Within HSE06+D3, hexagonal Te2Se [P6_3mc, No. 186] (uniaxial [1-100] strain of +1%) is found to have a volume per atom of 30.0 Å3/atom.
In the lab, GaP0.8As0.2 (alloy, F-43m) shows a band gap of 2.2 eV (300 K). Within HSE, orthorhombic ordered GaP0.8As0.2 [Imm2, No. 44] is found to have a calculated Eg of 2.16 eV.
tetragonal intermetallic BaPt2Cd2 [I4/mmm, No. 139] (pressurized to 3 GPa) was studied in SG4, where its volume per atom equals 22.3 Å3/atom.
Within HSE, tetragonal intermetallic HfAu2 [I4/mmm, No. 139] (keeping the TiAu2 lattice) (remark: without LO-TO splitting) is found to have an ω_max(Γ) of 173 1/cm.
Within MEAM (force field), Co4Mn3Fe [Im-3m] is found to have a lowest zone-center optical phonon frequency (negative if imaginary) of -33.34 1/cm.
Within HISS, tetragonal ordered Mo0.5W1.5Nb [P4/mmm, No. 123] (remark: without LO-TO splitting) is found to have an ω_max(Γ) of 285 1/cm.
Within PET-OMat-S+D3(BJ) (machine-learned potential), BiAsTe3 [Cm] is found to have a bulk modulus of 32 GPa.
Within PET-OMat-S (machine-learned potential), tetragonal intermetallic SrCo2In2 [I4/mmm, No. 139] (keeping the SrIr2In2 lattice) is found to have a lowest zone-center optical phonon frequency (negative if imaginary) of 76.26 1/cm.
cubic intermetallic MgAgIn [F-43m, No. 216] was studied in GGA-PBEsol, where its bulk modulus equals 59 GPa.
rhombohedral VS2 (vanadium disulfide) [R-3m, No. 166] was studied in HSE06+D3(BJ), where its volume per atom equals 17.1 Å3/atom.
hexagonal intermetallic TaRhPt [P6_3/mmc, No. 194] was studied in HSE12s, where its single-crystal elastic constant C33 equals 453.1 GPa, its single-crystal elastic constant C44 equals 55.80 GPa, its VRH Poisson's ratio equals 0.365, its aggregate compressional wave velocity VP equals 4.773 km s⁻¹, its aggregate shear-wave velocity VS equals 2.199 km s⁻¹ and its Debye temperature from elastic wave velocities equals 297.0 K.
Hf2MoSiC4 [P3m1] was studied in r2SCAN-L, where its formation enthalpy equals -0.07 eV/atom.